Calculated properties

niobium tin carbide MAX phase (P6_3/mmc); r²SCAN; volume per atom 15.9 Å³ per atom
Tl4SeI2 (Cmce); r²SCAN+rVV10; volume per atom 38.2 Å³ per atom
Ag3SbS4 (I-42m); HSE06; volume per atom 24.6 Å³ per atom
P4O7Se (P-1); HSE06+D3; volume per atom 15.5 Å³ per atom
antiperovskite Cr3GaN (Pm-3m), no spin; r²SCAN; volume per atom 10.9 Å³ per atom
ZnInAsTe (R3m); r²SCAN+rVV10; volume per atom 28.2 Å³ per atom
Na3VO4 (Pmn21); r²SCAN; volume per atom 14.7 Å³ per atom
Gd3InO6 (Ia-3); r²SCAN; volume per atom 15.1 Å³ per atom
O3-lithium chromium oxide; HSE06; volume per atom 8.7 Å³ per atom [measured: volume 8.76 Å³/atom (diffraction)]
AlSI (P21/m); r²SCAN; volume per atom 32.7 Å³ per atom
Bi2Ge2S5 (P-3m1); r²SCAN+D4; volume per atom 23.6 Å³ per atom
ThP2 (Pnma); r²SCAN; volume per atom 22.0 Å³ per atom
Fe7Al3 (C2/m); r²SCAN; volume per atom 12.3 Å³ per atom
Ag3Hg2In3Te8 (P-4); r²SCAN+rVV10; volume per atom 33.8 Å³ per atom
Mn11Ge8 (Pnma); r²SCAN; volume per atom 14.1 Å³ per atom
kesterite AgCuZnSnSe4; r²SCAN; volume per atom 24.6 Å³ per atom
Gd3Co2Ge4 (C2/m); r²SCAN; volume per atom 19.2 Å³ per atom
LaNiIrO6 (P1); r²SCAN; volume per atom 12.4 Å³ per atom
FeGa2Al6 (P-62m); r²SCAN; volume per atom 15.4 Å³ per atom
K2PbCl4 (potassium tetrachloroplumbate(II)) (Pbam); r²SCAN; volume per atom 31.5 Å³ per atom
GeSeS (I212121); r²SCAN; volume per atom 26.3 Å³ per atom
CoAl6 (Cmcm); r²SCAN; volume per atom 14.7 Å³ per atom
VO2 (vanadium dioxide) (P-1); HSE06; volume per atom 11.4 Å³ per atom [measured: VO2 (P21/c): volume 9.79 Å³/atom (diffraction)]
Li2BaSe2 (I4/mmm); r²SCAN; volume per atom 23.1 Å³ per atom